Calculated properties

HLE16 predicts that AgC4N3 (Ima2) (remark: doubtful) has an electron effective mass m* of 5.80 m₀.

r2SCAN+rVV10 predicts that a (100) slab of CeOsSi3 (cerium osmium silicide) (I4mm, No. 107) (8.3 Å thick film) has a N(E) within ~0.2 eV of E_F of 0.922 states/eV per atom.

PBEsol gives intermetallic La4Ag3Sn (I4/mmm, No. 139) a V/N of 27.3 Å^3/atom.

r2SCAN predicts that Ge_{Al} in In5AlN5As (P3m1, No. 156) (on 1 of 4 sublattice sites) has a substitutional energy of 3.25 eV.

HISS predicts that Na5Co2S4Br (I4mm) has a calculated largest gap near E_F of 4.148 eV, a calculated energy gap between occupied and unoccupied states of 4.148 eV and a maximum atom-resolved spin moment of 2.482 Bohr magnetons.

HSE06 gives Y3Au4Si4 (Immm) a N(E) within ~0.4 eV of E_F of 0.278 states/eV per atom.

r2SCAN gives CeRuSn (C2/m) an a of 11.83 Å, a b-axis lattice constant of 4.827 Å, a lattice constant c of 5.002 Å, a ρ of 8.707 g/cm3, an average distance from each atom to its closest neighbor of 2.412 Å and a ∠(a, c) of the conventional cell of 106.0 degrees. In experiments on it, a = 11.565, b = 4.759, c = 10.222 Å (monoclinic CeCoAl-type superstructure, doubled along c, single crystal, 325 K, single-crystal x-ray diffraction, on the paper's own axes).

HSE06 predicts that β-RbCrCl3(100) (12.0 Å thick film) (remark: not the ground state; doubtful: the cells may differ in a second way, such as a distortion that only some of them made, so their differences needn't come from the stated change) has a calculated band gap of 3.07 eV.

WC predicts that P_{O} (site 2 of 3) in Ba2WO3F4 (Cc, No. 9) (on 1 of 12 sublattice sites) (remark: doubtful) has a calculated largest gap near E_F of 1.581 eV.

MS0 predicts that the (110) surface of BaCaAu2 (Fm-3m) (10.7 Å film) has a calculated band gap of 0.00 eV.

PBEsol predicts that a (11-20) slab of ZrNb2CrC4 (zirconium niobium chromium carbide) (R3m, No. 160) (4.7 Å thick film) has a surface energy γ of 3.20 J/m2.

r2SCAN predicts that MgTe (magnesium telluride) (P42/mnm, No. 136) has an enthalpy of formation of -1.03 eV/atom. In the lab, MgTe (wurtzite, P63mc) shows a formation enthalpy of -209.2 kJ/mol (298 K).

PBEsol gives a (10-10) film of CoAuSn4 (about 8 Å thick ({211} on the underlying cubic axes)) an E_vac − E_F of 4.41 eV.

HSE06 gives the (11-20) surface of CdSnS2 (P63mc) (4.0 Å film) a calculated band gap of 2.66 eV.

PBEsol predicts that Mg2Cd2ZnS3Se2 (Cm) has a formation energy referenced to the Cm phases of Cd4ZnS3Se2 and Mg4ZnS3Se2 of 2.638 meV/atom.

rVV10 predicts that Br_{S} (site 3 of 6) in Sn2S3Te (P3m1, No. 156) (on 1 of 18 sublattice sites) has a substitutional energy of -0.31 eV.

PET-MAD-S 1.6 (machine-learned potential) predicts that CsK5H4F2 (C2/m, No. 12) has a V/N of 22.3 Å^3/atom.

optB88-vdW predicts that neutral V_{Sr} in intermetallic SrCo2Ga3 (Cmcm, No. 63) (24-atom host supercell, chemical potentials taken from the elemental phases) (remark: doubtful: it includes the strain energy of another functional's geometry) has an energy of formation of 1.98 eV.

rVV10 predicts that a sheet of HfTaSe2Te2 (Cm, No. 8) (number of layers: 2) has a N(E) within ~0.2 eV of E_F of 0.511 states/eV per atom.

HSE06+BSE predicts that SrCa2V2O8 (strontium calcium vanadium oxide) (C2/m, No. 12) has an electron–hole binding energy of the lowest direct excitonic state of 1.823 eV, an excitation energy of the lowest-lying bright excitonic state of 3.973 eV and an index of refraction at 589 nm (excitons included) of 2.025.

PBEsol gives P substituting for N (site 1 of 2) in Sc5N4 (R-3m) (6.25% P) a N(E) within ~0.4 eV of E_F of 0.303 states/eV per atom.

r2SCAN predicts that Hf_{Mo} in intermetallic Mo3Ir (Pm-3n, No. 223) (x_Hf = 16.7%) has a N(E) within ~0.4 eV of E_F of 0.946 states/eV per atom.

OFR2 predicts that Ca4Ag16Bi3Sb (calcium silver bismuth antimonide) (P-43m, No. 215) (remark: doubtful) has a N(E) within ~0.4 eV of E_F of 0.337 states/eV per atom.

BEEF-vdW predicts that intermetallic RhCoNiAl3 (P4mm, No. 99) has a magnetic moment of 0.09 μ_B/atom.

PBEsol+D3 gives SrHF(101) (P4/nmm, No. 129) (13.3 Å thick film) (remark: doubtful: it includes the strain energy of another functional's geometry) a surface energy γ of 0.53 J/m2.

r2SCAN+SOC predicts that neutral C_{i} in Y8Ge5Te (I-4, No. 82) (28-atom host supercell, chemical potentials taken from the elemental phases) (remark: doubtful: it includes the strain energy of another functional's geometry) has an energy of formation of 0.73 eV.

HISS+SOC gives a sheet of Ga3TeSeS (Cm, No. 8) (thickness 1 layer) a calculated band gap of 2.47 eV.

SCAN+rVV10 gives a (100) film of AgBS2 (thickness: approx. 13 Å, indexing: ordered cell, substitution: Se for outermost S) an ionization potential of 5.78 eV.

HISS gives the (100) surface of Mg3Y2Co2 (Cmmm) (5.6 Å film) (remark: doubtful: it includes the strain energy of another functional's geometry) a surface energy γ of 1.22 J/m2.

r2SCAN+rVV10 predicts that intermetallic MoFe4 (I4/m, No. 87) (remark: doubtful) has a calculated band gap of 0.00 eV.

mBJ predicts that N_{O} in powellite (CaMoO4) (x_N = 12.5%) has a cell spin magnetic moment of 1 Bohr magnetons and a maximum atom-resolved spin moment of 0.578 Bohr magnetons.

PBEsol gives Ti_{Zr} in intermetallic Zr2Zn3Al3 (Pmmm, No. 47) (on 1 of 8 sublattice sites) a N(E) within ~0.4 eV of E_F of 0.299 states/eV per atom.